DFT results

1. Y2Re4SiGeC2 in Amm2, at 12 GPa: PBEsol average volume per atom 14.8 Å3/atom
2. Bi2Se3 in Immm: LDA computed electronic band gap 0.00 eV; vs experiment: Bi2Se3 (quintuple-layer structure, R-3m): band gap = 0.3 eV (ARPES)
3. orthorhombic lithium indium diselenide, -2% biaxial strain in the (010) plane: CHGNet 0.3.0 (machine-learned potential) total energy per atom referenced to zero strain 1.425 meV atom⁻¹, mean in-plane normal stress in the tension-positive convention -0.425 GPa
4. Cs2PtCl3F3 in No. 42: r2SCAN formation energy per atom -1.93 eV atom⁻¹